{"compound": "KMo2(P2O7)2", "space_group": "P-1", "method": "r2SCAN+U", "net magnetization [Bohr magnetons per atom]": 0.00}
{"compound": "BaZnF4", "space_group": "Pnma", "method": "r2SCAN", "V/N [Å³ per atom]": 14.8, "expt.": "BaZnF4 (Cmc21): volume = 14.81 Å³/atom (100 K, diffraction)"}
{"compound": "LaGdO2Te", "space_group": "I4mm", "method": "r2SCAN shifted to the HSE06 gap", "n(E ⊥ c) at 589 nm": 2.80, "n (E ∥ c, λ = 589 nm)": 2.52}
{"compound": "ε-ZrH2", "space_group": "I4/mmm", "method": "r2SCAN", "EFG V_zz (Zr) [×10²¹ V/m²]": -0.59, "asymmetry parameter of the electric field gradient at Zr": 0.00, "magnitude of the Zr quadrupole coupling constant [MHz]": 2.51, "highest-frequency Zr NQR line [MHz]": 0.752, "EFG V_zz (H) [×10²¹ V/m²]": -0.01}